crystal; space group; system; theory; calculated band gap [eV]; expt.
ordered Ge0.5Si0.5O2; I-4; +2% uniaxial strain along [001]; LDA; 4.64; -
BN; P63/mmc; +3.6% biaxial strain in the (0001) plane; HSE03; 4.35; unstrained BN (hexagonal, P63/mmc): band gap = 6.4 eV (approximate)
ordered Na0.5Li0.5Te; P63/mmc; on the lattice of NaLiSe2; r²SCAN; 0.36; -
W3SnS7Se; P3m1; -; GFN1-xTB (tight binding); 0.58; -
GaB5N5As; P3m1; on the lattice of GaB5N5P; LDA; 0.00; -
CuSiN2; I-42d; at 2.5 GPa; RPBE; 0.00; -
FeLiN; P63mc; -0.75% uniaxial strain along [0001]; HSE06; 0.91; -
cubic Si3N4; -; -; r²SCAN; 4.03; band gap = 4.8 eV (cubic spinel, powder, soft X-ray absorption and emission spectroscopy)